First-principles data

PBE0 predicts that Ba2TlNbO6 in Fm-3m has a computed lowest direct band-gap energy E_dir of 4.834 eV.

HSE predicts that BAl4As4Sb in Imm2 has a computed lowest direct band-gap energy E_dir of 1.107 eV.

MN12-SX predicts that Sr2AuSb in Fm-3m has a computed lowest direct band-gap energy E_dir of 1.343 eV.

PBE0-1/3 predicts that monoclinic HfO2 ([001], [010] shear strain component = +1.12%) has a computed lowest direct band-gap energy E_dir of 7.258 eV. Experimentally, unstrained HfO2 (monoclinic, P21/c) has a smallest direct gap of 5.61 eV (powder, 300 K, diffuse reflectance).

DD-r²SCANH+SOC gives Ba3Sc3Ge2SbO14 in P321 a computed lowest direct band-gap energy E_dir of 6.823 eV.

HSE gives Ca4LaB3O10 in Cm (at 7.5 GPa) a computed lowest direct band-gap energy E_dir of 6.408 eV.

HSE predicts that InGa5P6 in P3m1 has a computed lowest direct band-gap energy E_dir of 1.713 eV.

r²SCAN predicts that BaSe in R3m has a computed lowest direct band-gap energy E_dir of 2.739 eV. Experiment gives BaSe (phase not stated) a smallest direct gap of 3.66 eV (2 K, at X).